Compound & Symmetry & Case & Theory & Remark & Result & measured \\
\hline
MgYCu$_3$Ag & #160 & - & WC & - & near-Fermi-level density of states (DOS, window half-width ≈ 0.2 eV) 0.464 states/eV per atom & - \\
SrPd$_5$ & #191 & - & GGA-PBEsol & - & near-Fermi-level density of states (DOS, window half-width ≈ 0.2 eV) 0.902 states/eV per atom; polycrystalline shear modulus in the Voigt-Reuss-Hill approximation 57.02 GPa; E$_{VRH}$ 149.2 GPa; elastic tensor component C$_{11}$ 188.0 GPa; elastic tensor component C$_{12}$ 86.60 GPa; elastic tensor component C$_{13}$ 95.50 GPa & - \\
MnIn2S2Se2 & P1 & - & r²SCAN & - & mean atomic volume 27 Å3/atom & - \\
CdNiOS & #129 & - & r²SCAN & - & near-Fermi-level density of states (DOS, window half-width ≈ 0.2 eV) 0.476 states/eV per atom; polycrystalline shear modulus in the Voigt-Reuss-Hill approximation 28.81 GPa; E$_{VRH}$ 76.92 GPa; elastic tensor component C$_{11}$ 246.0 GPa; elastic tensor component C$_{12}$ 107.1 GPa; elastic tensor component C$_{13}$ 46.58 GPa & - \\
Mg$_2$TaN$_3$ & #15 & - & PET-OMAD-S (machine-learned potential) & - & enthalpy of formation -1.2 eV/atom & - \\
Mn$_2$CoB$_2$ & #65 & - & RPA@PBEsol & doubtful: it includes the strain energy of another functional's geometry & enthalpy of formation -0.3 eV/atom & - \\
Bi4Te3S3 & Pmn21 & - & PET-OMAD-S+D3(BJ) (machine-learned potential) & - & mean atomic volume 28 Å3/atom & - \\
LaYHgZn & F-43m & - & PET-OMat-S (machine-learned potential) & - & polycrystalline longitudinal elastic wave velocity v$_l$ 3.145 km s⁻¹; speed of sound (shear waves, polycrystal) 1.595 km s⁻¹; Debye temperature from elastic wave velocities 178.1 K & - \\
MgAs$_2$O$_6$ & #162 & - & GGA-PBEsol & - & lowest zone-centre optic mode frequency (negative when imaginary) 189.2 cm⁻¹; average electronic part of the relative permittivity 3.741; orientationally averaged refractive index in the long-wavelength limit 1.934; birefringence Δn (n$_e$ − n$_o$) -0.227 & - \\
LiIrSe2 & R-3m & - & r²SCAN & doubtful & average electronic part of the relative permittivity 11.24; orientationally averaged refractive index in the long-wavelength limit 3.353 & - \\
Li$_2$Zn$_2$AsP & #8 & - & r²SCANh & - & calculated direct band gap 1.885 eV & - \\
TiCo2Ga & Fm-3m & +3% biaxial strain in the (001) plane & r²SCAN & - & magnetic moment per atom 0.3 μB per atom & unstrained TiCo2Ga (Fm-3m): saturation moment per atom 0.1875 μB \\
MgHgZn$_2$S$_4$ & #121 & - & DD-r²SCANH & - & calculated direct band gap 3.177 eV & - \\
wurtzite indium phosphide & #186 & +1.5% [1$\bar{1}$00] uniaxial strain & Vashishta (force field) & - & E$_{strained}$ − E$_{unstrained}$ 1.449 meV atom⁻¹; uniaxial normal stress (compression negative) 1.184 GPa & - \\
Pb4SeTe3 & Cmmm & - & GGA-PBEsol & without LO-TO splitting & maximum zone-center phonon frequency (no LO-TO splitting) 114 cm⁻¹ & - \\
Cs$_2$Rb$_2$TlBr$_5$ & #5 & - & GGA-PBEsol & doubtful & hole effective mass (harmonic mean over directions) 1.367 m0 & - \\
PtHgF6 & No. 148 & - & r²SCAN & without LO-TO splitting & maximum zone-center phonon frequency (no LO-TO splitting) 593 cm⁻¹ & - \\
CoWMo$_6$ & #12 & - & GGA-PBEsol & not the ground state & Poisson's ratio (Voigt–Reuss–Hill average) 0.313; polycrystalline longitudinal elastic wave velocity v$_l$ 6.099 km s⁻¹; speed of sound (shear waves, polycrystal) 3.180 km s⁻¹; Debye temperature from elastic wave velocities 430.8 K & - \\
Cu2GeS3 & Imm2 & -1.5% uniaxial strain along [010] & r²SCAN & - & mean atomic volume 18 Å3/atom & - \\
BaAgGa3 & I4mm & - & GGA-PBEsol & - & lowest zone-centre optic mode frequency (negative when imaginary) 66.73 cm⁻¹; 300 K lattice-scattering resistivity in the basal plane 19.87 uOhm cm; ρ$_{ph}$(300 K) along c 35.00 uOhm cm; electron-phonon coupling parameter 0.580; electronic MFP λ$_e$ (T = 300 K) 6.224 nm & - \\
MgPt2In & P4/mmm & - & HSE & - & elastic tensor component C$_{33}$ 223.9 GPa; elastic tensor component C$_{44}$ 75.23 GPa; Poisson's ratio (Voigt–Reuss–Hill average) 0.314; polycrystalline longitudinal elastic wave velocity v$_l$ 4.230 km s⁻¹; speed of sound (shear waves, polycrystal) 2.201 km s⁻¹; Debye temperature from elastic wave velocities 288.2 K & - \\
In$_2$Ga$_5$P$_7$ & #160 & - & MACE-MPA-0+D3(BJ) (machine-learned potential) & - & enthalpy of formation -0.3 eV/atom & - \\
Ni$_2$Si (dinickel silicide) & #225 & - & r²SCAN & - & near-Fermi-level density of states (DOS, window half-width ≈ 0.2 eV) 0.664 states/eV per atom; average Fermi velocity 4.405 10⁵ m/s & - \\
PdGe$_2$ & #58 & - & SG4 & - & near-Fermi-level density of states (DOS, window half-width ≈ 0.2 eV) 0.336 states/eV per atom & - \\